Simulation summary

MACE-MPA-0 (machine-learned potential) predicts that MnFeCo3Ni3 in Cccm (+2% biaxial strain in the (001) plane) has an energy relative to the unstrained cell of 5.753 meV/atom and a mean in-plane stress, positive in tension of 3.835 GPa.
r2SCAN predicts that CoZn in Pmmn has a magnetic moment of 0.79 μB/atom.
WC gives BaCuBi in P6$_3$/mmc, no. 194 a formation energy of -0.53 eV/atom.
r2SCAN gives C15 TaV$_2$ a Poisson's ratio (Hill average) of 0.423, a longitudinal speed of sound in a polycrystal of 4.916 km/s, a transverse speed of sound in a polycrystal of 1.798 km/s and an elastic Debye temperature of 246.7 K. Experimentally, it has a Poisson's ratio of 0.375 (300 K, resonant ultrasound spectroscopy) and a Debye temperature of 295 K (polycrystal, from elastic constants, resonant ultrasound spectroscopy).